DFT results

Within r2SCAN+SOC, orthorhombic Hf3In3Ti2 [No. 71] (sheared by +3.6% between the [001] and [100] axes) is found to have a density of states within about 0.2 eV of the Fermi level of 0.742 states/eV per atom. orthorhombic Ag6Cu2Zn [No. 69] was studied in HSE12s, where its density of states within about 0.2 eV of the Fermi level equals 0.246 states/eV per atom. Within DFT-r2SCAN, tetragonal U2W [No. 139] is found to have a density of states within about 0.2 eV of the Fermi level of 2.110 states/eV per atom and a mean Fermi velocity of 2.351 10⁵ m/s. Within rMS-RPBEl, tetragonal Fe2GaU2 [No. 127] is found to have a density of states within about 0.2 eV of the Fermi level of 1.142 states/eV per atom. CuZr [Cm] (-1.5% uniaxial strain along [001]) was studied in DFT-r2SCAN, where its density of states within about 0.2 eV of the Fermi level equals 0.878 states/eV per atom, its energy relative to the unstrained cell equals 0.906 meV/atom and its uniaxial stress, positive in tension equals -1.003 GPa. hexagonal Al6MnPb2 [No. 189] was studied in DFT-PBEsol, where its density of states within about 0.2 eV of the Fermi level equals 0.369 states/eV per atom, its spin polarisation near the Fermi level equals -11.40 %, its shear modulus (Hill average) equals 23.06 GPa, its Young's modulus (Hill average) equals 61.80 GPa, its elastic constant C11 equals 93.49 GPa and its elastic constant C12 equals 62.79 GPa. tetragonal IrRu8 [No. 139] was studied in DFT (LDA), where its density of states within about 0.2 eV of the Fermi level equals 1.030 states/eV per atom. Within vdW-DF-C09, trigonal Mo3Nb4W2 [No. 164] (remark: doubtful) is found to have a density of states within about 0.2 eV of the Fermi level of 0.567 states/eV per atom. rhombohedral AsSbSc2 [No. 166] was studied in DFT (LDA), where its density of states within about 0.2 eV of the Fermi level equals 0.196 states/eV per atom and its mean Fermi velocity equals 6.356 10⁵ m/s. Within DFT-r2SCAN, tetragonal MnNi3Pt [No. 107] (in the MnNi3Co lattice) is found to have a density of states within about 0.2 eV of the Fermi level of 0.729 states/eV per atom, a spin polarisation near the Fermi level of -61.67 % and a largest spin moment on one atom of 3.632 μB. Within vdW-DF-cx, monoclinic CrP4V3 [No. 6] (+2% (001) biaxial strain, out-of-plane dimension fixed) is found to have a density of states within about 0.2 eV of the Fermi level of 0.553 states/eV per atom. Within DFT-PBEsol, orthorhombic Rh5Ta3 [No. 65] (+2.4% (010) biaxial strain, out-of-plane dimension fixed) is found to have a density of states within about 0.2 eV of the Fermi level of 0.868 states/eV per atom, an energy relative to the unstrained cell of 29.96 meV/atom and a mean in-plane stress, positive in tension of 12.84 GPa. Within BLYP, MnCoFe2Ni2 [P2/m] (on the lattice of MnCoPt2Ni2) is found to have a density of states within about 0.2 eV of the Fermi level of 1.132 states/eV per atom, a spin polarisation near the Fermi level of -51.00 % and a largest spin moment on one atom of 3.189 μB. Within r2SCAN+rVV10, Ta2W2Ir [I4/mmm] is found to have a density of states within about 0.2 eV of the Fermi level of 0.699 states/eV per atom. In the lab, CrB2 (P6/mmm) shows an ordered moment of 0.5 μB (for Cr, in a cycloidal order, by neutron scattering, on a very thin sample). Within PBEsol+SOC, AlB2-type chromium diboride ((0001) biaxial strain, ε = +3%) is found to have a density of states within about 0.2 eV of the Fermi level of 0.842 states/eV per atom, a largest spin moment on one atom of 0.283 μB and a largest orbital moment on one atom, in size of 0.014 μB. Within LAK, Ti3Al7 [C2/m] (-3.6% biaxial strain in the (001) plane) is found to have a density of states within about 0.2 eV of the Fermi level of 0.425 states/eV per atom. rhombohedral IrOY3 [No. 167] was studied in OFR2, where its density of states within about 0.2 eV of the Fermi level equals 0.848 states/eV per atom. Within AM05, tetragonal Lu3Ni2Pd [No. 123] is found to have a density of states within about 0.2 eV of the Fermi level of 0.607 states/eV per atom. trigonal BaCuO6Te [No. 149] was studied in DFT-r2SCAN, where its density of states within about 0.2 eV of the Fermi level equals 0.520 states/eV per atom. orthorhombic CoCr [No. 62] was studied in DFT-r2SCAN, where its density of states within about 0.2 eV of the Fermi level equals 1.144 states/eV per atom. FeTi2Ga2 [P4/mbm] (-3% biaxial strain in the (001) plane) was studied in DFT-PBEsol, where its density of states within about 0.2 eV of the Fermi level equals 0.623 states/eV per atom, its spin polarisation near the Fermi level equals -1.61 %, its largest spin moment on one atom equals 1.467 μB and its mean in-plane stress, positive in tension equals -8.376 GPa. Within DFT (LDA), monoclinic BiPdSbSn [No. 6] (in the NiSnBiSb lattice) is found to have a density of states within about 0.2 eV of the Fermi level of 0.464 states/eV per atom. Within DFT-r2SCAN, tetragonal BiRbZn [No. 129] (in the KZnBi lattice) is found to have a density of states within about 0.2 eV of the Fermi level of 0.106 states/eV per atom. Within DFT-PBEsol, InGaBi2 [I-42d] (+3.6% biaxial strain in the (001) plane, other dimensions held) is found to have a density of states within about 0.2 eV of the Fermi level of 0.115 states/eV per atom, an energy relative to the unstrained cell of 21.23 meV/atom and a mean in-plane stress, positive in tension of 2.644 GPa.